DFT results

[HSE06@PBE] LaInS3 (space group P3m1): calculated bandgap energy = 2.22 eV
[DFT-PBE] ordered W₀.₅Mo₀.₅O₃, sheet, uniaxial Δa/a0 = +0.5%, with a the shortest lattice vector: in-plane transverse strain = -0.118 %
[PET-MAD-S 1.6 (machine-learned potential)] ordered Na₀.₆Li₀.₄F (space group R-3m, No. 166) (remark: without LO-TO splitting): top zone-centre optical mode = 564 cm⁻¹
[DFT-PBE] LuGaAl₂O₆ (space group R3, No. 146): hole conductivity effective mass (directional harmonic mean) = 3.247 m_0, GH = 84.22 GPa, Hill Young's modulus EH = 218.4 GPa, elastic modulus C11 = 336.8 GPa, elastic modulus C12 = 151.6 GPa
[DFT-PBE] CSiO4 (space group I-4) (remark: without LO-TO splitting): top zone-centre optical mode = 1072 cm⁻¹
[rSCAN] NaFeO2 (space group R-3m), spins ferromagnetic: largest local spin magnetic moment μ_spin = 4.118 μ_B [observed: NaFeO2 (β, Pna21): ordered moment = 4.2 μB (for Fe, 290 K)]
[DFT-r2SCAN] cristobalite-type BPO₄, uniaxial [100] strain of +0.5%: volume per atom = 10.6 Å³/atom [observed: unstrained BPO4 (I-4): volume = 10.38 Å³/atom (diffraction)]
[PET-OMat-S (machine-learned potential)] ordered CuAl₀.₅In₀.₅Te₂ (space group I-4, No. 82): formation energy from the elements = -0.31 eV/atom
[revPBE] B2 RhAl: elastic modulus C44 = 105.8 GPa, Poisson's ratio (Voigt–Reuss–Hill average) = 0.297, longitudinal sound velocity vl (polycrystalline) = 6.244 km s⁻¹, shear sound speed (polycrystalline) = 3.358 km s⁻¹, Debye temperature (elastic) = 466.4 K
[DFT (LDA)] MgZnF4 (space group Cmmm): B0 = 123 GPa
[DFT-PBE] LaF₃ (space group Pnma, No. 62), uniaxial [100] strain of +0.5%: cell length a = 7.033 angstrom, lattice parameter b = 7.361 angstrom, lattice parameter c = 4.549 angstrom, density ρ = 5.525 g/cm3, mean NN distance = 2.463 angstrom, smallest first-neighbour distance of lanthanum = 2.459 angstrom [observed: unstrained LaF3 (P-3c1): density = 5.9 g/cm³ (293 K)]
[DFT-PBE] HoCrAs (space group Pnma, No. 62): cell length a = 6.952 angstrom, lattice parameter b = 3.988 angstrom, lattice parameter c = 8.150 angstrom
[rev-vdW-DF2] HfO2 (space group P42/nmc), +1.5% biaxial strain in the (001) plane (remark: doubtful): hole conductivity effective mass (directional harmonic mean) = 1.418 m_0
[SevenNet-l3i5 (machine-learned potential)] Zr₃GeO₈ (space group Pmmm, No. 47): volume per atom = 10.9 Å³/atom [observed: Zr3GeO8 (I-42m): volume = 10.91 Å³/atom (diffraction)]
[DFT-PBE] Sr₂Mn₂Pb (space group Pbam, No. 55): formation energy from the elements = 0.24 eV/atom
[DFT-PBE] hcp Co (space group P6₃/mmc, No. 194): density of states within about 0.2 eV of the Fermi energy = 0.884 states/eV per atom, avg. Fermi velocity vF = 3.350 10⁵ m/s, spin polarization near EF = -64.74 %, largest local spin magnetic moment μ_spin = 1.661 μ_B [observed: ordered moment = 1.71 μB (powder, for Co)]